Calculated properties

Compound; Symmetry; System; Theory; Computed band gap [eV]; expt.
β-Ga2O3; C2/m; -; HSE06@PBE; 4.02; band gap 4.6 eV (β)
ordered Ge₀.₇₅Si₀.₂₅ (101̄0) surface; P6₃mc, No. 186; H-passivated thin film, t = 3.5 Å; HSE06@PBE; 2.35; -
potassium chloride (KCl); -; (001) face, 12.5 Å thick film; r²SCAN; 5.82; bulk KCl (Fm-3m): band gap 8.5 eV
BiSbSeTe₂; R3m, No. 160; -; HSE06; 0.47; -
W₂Ta (010) surface; Fmmm, No. 69; 11.5 Å thick film; PBEsol; 0.00; -
BiSb3Se2Te4; Pm; -; HSE06@PBE; 0.43; -
zinc metagermanate (ZnGeO₃); C2/c, No. 15; -; r²SCAN; 2.45; -
tetragonal hafnia (100) surface; -; 14.4 Å thick film; HSE06@PBE; 5.52; bulk HfO2 (phase not stated): band gap 5.65 eV (300 K)
TiSiO4; Cmmm; (010) surface, 15.9 Å film; HSE06; 2.41; -
ordered Na₀.₅Li₀.₅O₄Cl; Amm2, No. 38; -; GW (G0W0@PBE); 9.08; -
AlGa₂As₂Sb; Pmn2₁, No. 31; -; vdW-DF-C09; 0.56; -
LaSi2NbO8; I-4m2; (100) surface, 6.9 Å film; PBEsol; 2.60; -